Computed values

stannite Cu2HgSnSe4 (I-42m)
functional: r2SCAN
mean atomic volume: 25 Å³/atom
experiment: volume 24.25 Å³/atom (diffraction)

Sn3Ge5C2 (Imm2)
functional: rev-vdW-DF2
v_t (polycrystal): 2.374 km s⁻¹
Debye temperature from elastic wave velocities: 280.4 K

Ba2 O9 V3 (P2_1)
functional: r2SCAN+D3(BJ)-ATM
formation energy: -3.0 eV per atom

D0c Pt3Al, Mn incorporated on the Al sublattice (Mn_Al), sublattice concentration 1/8
functional: r2SCAN
remark: doubtful: the cell's symmetry or starting geometry may have kept it from a lower structure
mean density of states in a window of roughly ±0.4 eV centred on E_F: 0.598 states/eV per atom
spin polarization around the Fermi energy: 5.37 %

NaBaScSi2O7 (P21/m), neutral O vacancy (site 3 of 5), 24-atom cell, from the pure elements
functional: WC
remark: doubtful: it includes the strain energy of another functional's geometry
defect formation enthalpy ΔH_f: 5.8 eV

Fe3Pt (P63/mmc), (0001) surface, 14.9 Å film
functional: r2SCAN
mean density of states in a window of roughly ±0.2 eV centred on E_F: 0.794 states/eV per atom
spin polarization around the Fermi energy: -70.45 %
largest local spin magnetic moment μ_spin: 3.172 μB

BaIn (Cmcm), (010) surface, 12.4 Å film
functional: r2SCAN
E_vac − E_F: 2.1 eV

Mg2CuAlSe4 (I-42m), Fe substituting for Mg, 1 in 8
functional: evGW0@r2SCAN
calculated largest eigenvalue gap in the neighborhood of the Fermi level: 1.292 eV
calculated HOMO-LUMO gap: 1.292 eV

(10-10) Ag2 Al1 In1 Sc4 surface (R-3m), 7.0-Å-thick slab
functional: r2SCAN+D3(BJ)-ATM
remark: doubtful: it includes the strain energy of another functional's geometry
surface energy: 1.6 J m⁻²

Al1 Hg2 Sr2 Zn1 (P-6m2)
functional: SG4
mean atomic volume: 26 Å³/atom

Ba3 O9 Sc1 Ta2 (P-3m1), neutral Ta-site vacancy (V_Ta), 30-atom simulation cell, with respect to the elemental phases
functional: r2SCAN+rVV10
defect formation enthalpy ΔH_f: 12.6 eV

Al1 Cu1 Pd1 Pt1 (Fmmm)
functional: PBEsol
longitudinal sound velocity v_l (polycrystalline): 4.976 km s⁻¹
v_t (polycrystal): 2.467 km s⁻¹
Debye temperature from elastic wave velocities: 346.2 K

YSO (Cmce), (110) surface, 7.7 Å film
functional: HSE06
EA: 2.1 eV

Ti4SiCN (Cmc21)
functional: LDA
mean atomic volume: 12 Å³/atom

Al1 As4 Ga1 In2 (P3m1), Mg incorporated on the In sublattice (Mg_In) (site 1 of 2), sublattice concentration 1/8
functional: BEEF-vdW
substitution energy E_sub: -0.2 eV

Ag3 Cl4 Li1 (I-42m)
functional: PBEsol
lattice constant a: 5.782 Å
c: 11.49 Å

oP10-FeB4
functional: PBEsol
mean density of states in a window of roughly ±0.2 eV centred on E_F: 0.370 states/eV per atom

IrRhNiAl3 (P3m1), neutral Rh vacancy, 36-atom cell
functional: SOGGA
mean density of states in a window of roughly ±0.4 eV centred on E_F: 0.436 states/eV per atom

GdFeO3-type YTiO3, Si incorporated on the O sublattice (Si_O) (4-fold site), sublattice concentration 1/24
functional: r2SCAN
lattice constant a: 5.453 Å
lattice constant b: 8.242 Å
c: 5.381 Å
avg. dopant–NN distance (4 neighbors): 2.548 Å
change in cell volume per atom: 5.115 %

V2Mo3Cr4 (P-3m1), (10-10) surface, 7.3 Å film
functional: r2SCAN
mean density of states in a window of roughly ±0.2 eV centred on E_F: 0.909 states/eV per atom

YLF (LiYF4), (001) surface plane, 8.0-Å-thick slab
functional: r2SCAN+SOC
calculated band gap: 7.8 eV
experiment: bulk LiYF4 (scheelite, I41/a): band gap 10.3 eV (single crystal)

Ni2AsPO8 (Imm2)
functional: r2SCAN
mean atomic volume: 9 Å³/atom

Mg1 Ni2 P2 (I4/mmm), Al incorporated on the Ni sublattice (Al_Ni), sublattice concentration 1/10
functional: r2SCAN
mean density of states in a window of roughly ±0.4 eV centred on E_F: 0.313 states/eV per atom

(010) Al1 Ti1 surface (Pmma), 13.5-Å-thick slab
functional: r2SCAN
surface energy: 1.6 J m⁻²